Compound  Space group  Case  Theory  Result  measured
calcite-type AlBO3  R-3c  -  r2SCAN  lattice constant a 4.465 Å; lattice constant c 13.75 Å  a = 4.464, c = 13.745 Å (diffraction)
ordered Ge0.125Si0.875  Pm, #6  -  PBEsol  lattice constant a 6.362 Å; lattice constant b 3.852 Å; lattice constant c 6.665 Å  -
ordered Mg0.25Zn0.75O  P3m1, #156  N substituting for O (N_O) (site 1 of 4), 1 of 16 replaced  PBE  lattice constant a 3.288 Å; lattice constant c 10.56 Å; mean distance from the doped site to its 4 nearest neighbours 1.987 Å; change in volume per atom 0.117 %  -
RhF3  R-3c  -  PBEsol  lattice constant a 4.885 Å; lattice constant c 13.57 Å; density 5.680 g/cm³; mean distance to the nearest neighbour 1.977 Å; shortest distance between two atoms 1.977 Å  a = 4.873, c = 13.55 Å (RhF3 type)
ordered Ge0.5Si2.5N4  Pm, #6  S substituting for N (S_N) (site 8 of 8), 1 of 24 replaced  r2SCAN  lattice constant a 7.666 Å; lattice constant b 2.996 Å; lattice constant c 7.786 Å; mean distance from the doped site to its 3 nearest neighbours 2.116 Å; change in volume per atom 2.610 %  -
Na3BN2  P21/c  -  r2SCAN  lattice constant a 5.673 Å; lattice constant b 7.873 Å; lattice constant c 7.807 Å  a = 5.724, b = 7.944, c = 7.893 Å (X-ray powder diffraction, on the paper's own axes)
InGa3Se2S2  P3m1  Ge substituting for Ga (next to 1 In and 3 Se), 16.7% Ge  PBE+D3(BJ)  lattice constant a 3.739 Å; lattice constant c 15.85 Å; mean distance from the doped site to its 4 nearest neighbours 2.694 Å; change in volume per atom -1.676 %  -
SiC  Imm2, #44  N substituting for C (N_C), biaxial ε∥ = -3% on (110), 6.25% N  PBEsol  lattice constant a 2.990 Å; lattice constant b 3.109 Å; lattice constant c 4.228 Å; mean distance from the doped site to its 4 nearest neighbours 1.877 Å; change in volume per atom -0.160 %  -